Task: estimate the r2SCAN+rVV10 result for CdP2H6Br2 [#12].
Answer: volume per atom 16.9 Å3/atom

Q: What does HSE06 give for SnCsBr2Cl [#62]?
A: The theoretical min. direct gap is 3.68 eV.
Experimentally, SnCsBr2Cl (alloy, Pm-3m) has a band gap of 2.1 eV (diffuse reflectance).

Q: What does r2SCAN give for the (10-10) surface of Ba4Ir3Ga [P-3m1]?
A: The electron work function is 1.93 eV.

Q: What does VASP (PBEsol with hybrid band edges) give for GeO2 grown in a hydrogen ambient (10^0 bar, 1100 °C, anion share 1) with Ga at a doping level of 10^15 cm⁻³ and given a post-growth anneal at 1100 °C (remark: hydrogen from H2 or its compound with the anion, whichever gives it the lower chemical potential)?
A: The acceptor level measured from the valence-band edge is 0.178 eV.

Task: estimate the HSE06+D3 result for β-PbO2 [P42/mnm].
Answer: theoretical E_g 0.31 eV
Experiment gives PbO2 (P42/mnm) an optical gap of 1.7 eV (β).

Task: estimate the DFT code (r2SCAN) result for as-grown Si:Ga (Ga concentration 10^18.5 cm⁻³, growth at 1100 °C).
Answer: log10 of the p-type carrier density in 1/cm³ 18.38, log₁₀ of the solute saturation concentration in cm⁻³ 20.39 and thermodynamic supersaturation -0.747 eV

Q: What does r2SCAN give for HfNF [#198]?
A: The formation enthalpy is -2.60 eV atom⁻¹.

Q: What does r2SCAN give for the (101) face of Sn3CuOs2Nb3 [#44] (remark: may be polar)?
A: The specific surface energy is 1.82 J m-2.

Task: estimate the DFT code (r2SCAN) result for GaN doped to 10^19 cm⁻³ with magnesium and grown at 700 °C in 10^0 bar of hydrogen with the anion chemical potential a fraction 1 of the way from the anion-poor to the anion-rich limit (remark: hydrogen from H2 or its compound with the anion, whichever gives it the lower chemical potential).
Answer: Fermi energy at 300 K 0.126 eV and acceptor level measured from the valence-band edge 0.218 eV

Task: estimate the vdW-DF3-opt2 result for IrSeI [#186].
Answer: D_calc 9.01 g/cm3 and decomposition energy (negative if stable) 114 meV atom⁻¹

Task: estimate the r2SCAN result for m-lanthanum vanadate.
Answer: formation enthalpy -3.28 eV atom⁻¹

Q: What does r2SCAN give for the (0001) face of AuYSi [#194]?
A: The electron work function is 2.03 eV.

Q: What does r2SCAN give for Tc2Al2GeSi [Pc]?
A: The volume per atom is 13.7 Å3/atom.

Q: What does vdW-DF3-opt2 give for AsTeI [#156]?
A: The D_calc is 5.80 g/cm3 and the decomposition energy (negative if stable) is -42 meV atom⁻¹.

Task: estimate the r2SCAN+rVV10 result for RbTe2O4Cl [#123].
Answer: magnetic moment per atom 0.00 μB/atom

Task: estimate the band alignment in G0W0 (on r2SCAN's bands) result for the (010) face of gallium oxychloride (GaOCl) [#29].
Answer: G0W0 ionization potential 10.24 eV and depth of the G0W0 conduction band minimum below the vacuum level at the most stable surface 4.20 eV

Task: estimate the r2SCAN result for La2CaS3F2 [#166].
Answer: D_calc 4.55 g/cm3 and cohesion energy 5.76 eV atom⁻¹

Task: estimate the r2SCAN result for YLaO2Br2 [#99].
Answer: high-frequency dielectric constant ε_∞ (r2SCAN) 3.95

Task: estimate the r2SCAN+rVV10 result for FeY6Sb2 [#25].
Answer: D_calc 5.65 g/cm3, decomposition energy (negative if stable) 21 meV atom⁻¹ and cohesion energy 4.71 eV atom⁻¹

Task: estimate the HSE06 result for PrCd3P3 [P63/mmc] (remark: 4f levels left out).
Answer: theoretical E_g 0.98 eV

Task: estimate the DFT code (PBEsol) result for Ru: the Ru(0001) surface with 1 Cu, 1 O and 1 H added, structure d7cd70.
Answer: energy change from the start -0.74 eV

Task: estimate the r2SCAN result for the (120) surface of CaYSi2 [Pmn21].
Answer: specific surface energy 0.91 J m-2

Q: What does B3LYP-D3(BJ) energies with OrbMol vibrations in transition-state theory give for CH3OBCl2 at T = 150 °C?
A: The common logarithm of the selectivity for the oxide surface is -6.38.

Q: What does PBE give for the (331) surface of PaO2 [Fm-3m]?
A: The electron work function is 2.39 eV.